Calculations on Rh3Ge5 (space group P21/c) with HSE06 yield a theoretical minimum direct band gap of 0.42 eV. With rev-vdW-DF2, we obtain for Y4Bi3Te (space group I4/mmm) a ρ of 7.55 g/cm3, an energy relative to competing phases of -2 meV per atom and an electronic density of states at the Fermi level N(E<sub>F</sub>) of 0.27 per eV per atom. Calculations on the (011) surface of Ti3GeC (space group Cmcm) with r²SCAN yield a WF of 3.80 eV. Calculations on hexagonal Sc<sub>3</sub>TaN<sub>4</sub> (space group P6<sub>3</sub>/mmc) (spin-orbit: if heavy) with Ziman's formula (on r²SCAN's electron-phonon coupling, with PBEsol's spin-orbit correction) yield a temperature coefficient of resistivity (TCR) due to electron-phonon scattering at 300 K of 0.564 % per K. With r²SCAN, we obtain for the (001) surface plane of orthorhombic Mn<sub>2</sub>Pd<sub>5</sub>Zn (space group Cmmm) a surface energy σ of 1.66 J m-2. Calculations on tetragonal Y<sub>4</sub>ZrN<sub>5</sub> (space group I4/m) with r²SCAN yield a net spin moment of 0.00 μB/atom. Calculations on tetragonal Ti<sub>2</sub>Ni<sub>2</sub>Sn (space group P4<sub>2</sub>/mnm) with r²SCAN+rVV10 yield a net spin moment of 0.00 μB/atom. With r²SCAN+rVV10, we obtain for cubic Ba<sub>4</sub>SiP<sub>4</sub> (space group P-43n) a net spin moment of 0.00 μB/atom. With optB86b-vdW, we obtain for rhombohedral Sr<sub>2</sub>PtGa (space group R3m) a ρ of 5.57 g/cm3, an energy relative to competing phases of 40 meV per atom and an electronic density of states at the Fermi level N(E<sub>F</sub>) of 0.88 per eV per atom. Calculations on monoclinic La<sub>3</sub>SmCr<sub>4</sub>O<sub>12</sub> (space group Pm) with r²SCAN+U yield a formation energy of -3.19 eV atom⁻¹. Calculations on hexagonal Sc<sub>2</sub>BiSe (space group P-6m2) with r²SCAN yield a net spin moment of 0.00 μB/atom. With HSE06, we obtain for ferroelectric lithium metatantalate (space group R3c) a theoretical minimum direct band gap of 5.44 eV, a theoretical band gap in the presence of spin-orbit coupling of 5.30 eV, a ρ of 7.46 g/cm3 and an energy relative to competing phases of -38 meV per atom. Experiment gives it a smallest direct gap of 4.9 eV (298 K), a band gap of 4.8 eV (powder, UV-vis diffuse reflectance) and a density of 7.3 g/cm³. Calculations on orthorhombic Na<sub>2</sub>AuAs (space group Cmcm) with AMSET without the carriers' screening of phonons (r²SCAN's bands fitted to HSE06's, with spin-orbit coupling) yield a p-type carrier mobility at 600 K computed with AMSET of 21 cm²/Vs, an AMSET power factor S²σ at optimal hole doping at 600 K of 17.3 μW/(cm K²), a p-type Seebeck coefficient S (10¹⁹ cm⁻³, 600 K, AMSET) of 431 μV/K, a figure of merit zT at 600 K and optimal hole doping, using an assumed value of κ<sub>l</sub> of 0.75, a hole mobility μ<sub>h</sub> at 600 K along the second-highest-mobility axis (AMSET) of 5 cm²/Vs and a Fröhlich scattering rate for holes in the pristine material at 600 K of 157.0 per ps. With r²SCAN, we obtain for tetragonal Sr<sub>2</sub>Zn<sub>5</sub>Si<sub>3</sub> (space group P4mm) a formation energy of -0.36 eV atom⁻¹. Calculations on Ti2NCl2 (space group P-3m1) with r²SCAN yield a r2SCAN electron-phonon resistivity at 300 K in the lowest-resistivity direction of 22.22 micro-ohm cm. With HSE06, we obtain for cubic Mg<sub>6</sub>ZrO<sub>8</sub> (space group Fm-3m) a theoretical minimum direct band gap of 6.30 eV, a ρ of 3.85 g/cm3 and an energy relative to competing phases of 131 meV per atom. Calculations on ZnAlPS (space group R3m) with PBEsol, with HSE06's band energies yield a relative contribution of acoustic phonons to the resistivity for conduction electrons, to the nearest 5 per cent of 10 %, a momentum relaxation time τ<sub>m</sub> of electrons of 46 fs, an electron mobility μ<sub>e</sub> along the most favorable axis, from full electron–phonon matrix elements of 220 cm²/Vs, an n-type Seebeck coefficient magnitude predicted by that model for 10¹⁸ carriers/cm³ of 410 μV/K, a conduction-band density-of-states mass from the HSE06 band structure of 0.82 m_e and a μ<sub>e</sub> ⊥ c (tetragonal, trigonal or hexagonal) of 220 cm²/Vs. With r²SCAN, we obtain for monoclinic Cu<sub>2</sub>WO<sub>5</sub> (space group C2/m) a G-modulus of 20 GPa and an elastic modulus (E) of 55 GPa. With r²SCAN, we obtain for the (131) surface plane of monoclinic Na<sub>3</sub>Mg<sub>2</sub>SbS<sub>6</sub> (space group C2/m) an IP of 5.58 eV. Calculations on tetragonal Sr<sub>3</sub>Cr<sub>2</sub>O<sub>7</sub> (space group I4/mmm) with an independent-particle absorption spectrum (r²SCAN+U) yield a theoretical maximum solar cell efficiency for a film 100 nm thick of 11.0 %. With r²SCAN, we obtain for orthorhombic Gd<sub>3</sub>AlS<sub>6</sub> (space group Cmc2<sub>1</sub>) (remark: the magnetic order is undecided) a max. atomic moment of 6.97 μB, a J<sub>s</sub> of 0.00 T and an energetic preference for ferromagnetism over the lowest-lying alternative ordering of -1 meV per magnetic atom. Calculations on pyrochlore LHO with HSEsol yield a V/N of 13.8 Å³ per atom. Calculations on orthorhombic Ag<sub>5</sub>Si<sub>2</sub> (space group Cmcm) with r²SCAN yield a ρ of 8.14 g/cm3, an energy relative to competing phases of 282 meV per atom, an E<sub>coh</sub> of 3.10 eV atom⁻¹ and an electronic density of states at the Fermi level N(E<sub>F</sub>) of 0.36 per eV per atom. With r²SCAN, we obtain for a neutral vacant selenium site in tetragonal Mg<sub>2</sub>CdZnSe<sub>4</sub> (space group I-42m) a vacancy formation energy of the most electronegative element of 3.70 eV and a vacancy-induced change in total magnetic moment of 0.00 μB. With first-order quasi-harmonic phonons in HSE06 (with r²SCAN's k-mesh correction), we obtain for triclinic La<sub>2</sub>W<sub>2</sub>O<sub>9</sub> (space group P-1) a vibrationally corrected HSE06 volume V at T = 300 K of 13.68 Å³ per atom and a fraction of the positive expansion contribution compensated by NTE modes (mode Grüneisen parameter γ<sub>i</sub> < 0) at 300 K, calculated with HSE06 of 6 %. In experiments on it, the volume is 13.37 Å³/atom (293 K, diffraction). Calculations on GaGeO3 (space group P-31m) with r²SCAN yield a formation energy of -1.80 eV atom⁻¹. With r²SCAN, we obtain for rhombohedral LiSnP (space group R-3m) a G-modulus of 33 GPa and an elastic modulus (E) of 79 GPa. Calculations on orthorhombic magnesium silicon nitride (space group Pna2<sub>1</sub>) (temperature: 300) with Boltzmann equation in the hybrid HSE06 yield an average κ<sub>L</sub> at 300 K (HSE06, BTE) of 58.05 W/m·K, a lattice thermal conductivity along the least conductive direction at 300 K (BTE, HSE06) of 53.72 W/m·K, a ratio of maximum to minimum directional lattice thermal conductivity at 300 K from the Boltzmann transport equation with HSE06 of 1.14, a HSE06 mean relative line width of the phonon modes at 300 K from the Peierls-Boltzmann equation of 0.42 % and a fractional contribution of the wave-like channel to κ<sub>ph</sub> at T = 300 K (BTE, HSE06 force constants) of 0.57 %. Measurements on MgSiN2 (Pna21) find a thermal conductivity of 23 W/(m K) (polycrystal, 300 K). With HSE06, we obtain for monoclinic SrLaMnNbO<sub>6</sub> (space group P2<sub>1</sub>) a theoretical electronic band gap of 3.33 eV. Calculations on Zr2MoPd (space group P4/mmm) with r²SCAN yield an incompressibility of 151 GPa. With r²SCAN+rVV10, we obtain for Ba2ThS4 (space group Pbam) a net spin moment of 0.00 μB/atom. With r²SCAN, we obtain for the (21-31) surface plane of hexagonal LaPd<sub>5</sub> (space group P6/mmm) a WF of 4.27 eV.